Simulation summary

crystal & space group & case & theory & remark & result & observed \\
\hline
BaI2 & P-62m & - & PBE+D3(BJ) & - & static ε$_r$ 12.6 & - \\
NdRh2As2 & P4/nmm & - & MACE-MPA-0 (machine-learned potential) & - & formation enthalpy -0.93 eV/atom & - \\
Pb3SnS2Se2 & Pmmm & - & PET-OMAD-S (machine-learned potential) & - & compression modulus 52 GPa & - \\
HfCl4 & P2/c & - & PBE+D3(BJ) & - & shortest Cl nearest-neighbour distance 2.308 Å; maximum first-shell bond length around chlorine 2.647 Å & - \\
intermetallic NiAuAg$_6$In$_4$ & Cm, #8 & (010) in-plane biaxial strain of +2%, no out-of-plane cell relaxation & GGA-PBEsol & - & DOS within ~0.4 eV of E$_F$ 0.364 states/eV per atom; strain energy per atom 8.969 meV atom⁻¹; mean in-plane stress (negative in compression) 3.829 GPa & - \\
yttrium scandium gallium nitride YSc$_2$Ga$_2$N$_5$ & R$\bar{3}$m, #166 & - & GGA-PBEsol & - & formation enthalpy -1.19 eV/atom & - \\
intermetallic MnFePd & I4mm, #107 & +3.6% shear, axes [001] and [100] & PW91 & - & magnetic moment per atom 0.00 μ_B/atom & - \\
magnesium manganese telluride MgMnTe$_2$ & P$\bar{4}$m2, #115 & uniaxial [001] strain of +2.4%, laterally clamped & r2SCANh & - & calculated electronic band gap 3.39 eV & - \\
antiperovskite Co$_3$SnC & - & - & GGA-PBE & - & unit-cell parameter a 3.841 Å; theoretical density 9.013 g/cm³; average nearest-neighbour interatomic distance 2.079 Å & a = 3.812 Å (298 K, powder X-ray diffraction) \\
lead aluminum tin oxide PbAl$_2$SnO$_6$ & P4/mmm, #123 & - & DFT-LDA & - & formation enthalpy -2.27 eV/atom & - \\
barium zirconium titanium oxide Ba$_3$ZrTi$_2$O$_9$ & P4/mmm, #123 & - & GGA-PBEsol & - & average volume per atom 13.3 Å^3/atom & - \\
strontium cadmium bismuth fluoride SrCdBiF & P4/nmm, #129 & - & GGA-PBEsol & - & theoretical density 7.455 g/cm³; average nearest-neighbour interatomic distance 2.754 Å; unit-cell parameter a 4.484 Å; c-axis length 9.485 Å; Bi-site bond length averaged over the 4 nearest neighbours 2.964 Å & - \\
PtRuGeSi & Pmc21 & - & MACE-MPA-0 (machine-learned potential) & - & compression modulus 162 GPa & - \\
kesterite copper zinc tin selenide & - & +3.38% shear, axes [110] and [001] & GGA-PBE & - & average nearest-neighbour interatomic distance 2.463 Å; shortest Se nearest-neighbour distance 2.429 Å; maximum first-shell bond length around selenium 2.638 Å & - \\
LiAgGa2 & Fm-3m & - & r2SCAN meta-GGA & doubtful & mean carrier speed at the Fermi energy 12.13 10⁵ m/s & - \\
Hf$_2$GeSiTe$_8$ & Pmmm, #47 & - & GGA-PBEsol & - & formation enthalpy -0.19 eV/atom & - \\
intermetallic Mn$_2$HgCd & Fm$\bar{3}$m, #225 & - & GGA-PBE & - & formation enthalpy 0.27 eV/atom & - \\
SnSiO$_4$ & P2$_1$, #4 & - & HSE06@PBE & - & calculated direct gap E$_g$,dir 4.992 eV & - \\
GaAl$_2$BN$_4$ & P1, #1 & - & PET-MAD-S 1.6 (machine-learned potential) & doubtful: the cells may differ in a second way, such as a distortion that only some of them made, so their differences needn't come from the stated change & average volume per atom 9.9 Å^3/atom & - \\
YScInN3 & Cmmm & - & SevenNet-0+D3(BJ) (machine-learned potential) & - & Voigt–Reuss–Hill shear modulus 90.44 GPa; Young's modulus (Voigt–Reuss–Hill average) 233.2 GPa; highest zone-center phonon frequency of the computed cell 548.0 cm-1; ΔE vs. I4mm order -11.81 meV atom⁻¹; Poisson's ratio (Hill) 0.289; aggregate compressional wave velocity V$_P$ 7.008 km/s & - \\
Sn$_2$SSe$_3$ & C2, #5 & - & GGA-PBEsol & - & formation enthalpy -0.28 eV/atom & - \\
tin lead oxide Sn$_3$PbO$_4$ & - & 2D sheet, -1.6% in-plane uniaxial strain perpendicular to the shortest lattice vector & rSCAN & doubtful & EA 2.82 eV & - \\
merenskyite (palladium ditelluride) & - & P = 1.5 GPa & GGA-PBEsol & - & lowest Γ-point phonon frequency excluding acoustic modes (imaginary reported as negative) 75.03 cm-1 & - \\
rutile-type zirconium oxide & P4$_2$/mnm, #136 & - & HSE06@PBE & - & calculated electronic band gap 5.53 eV & ZrO2 (phase not stated): band gap 5.8 eV \\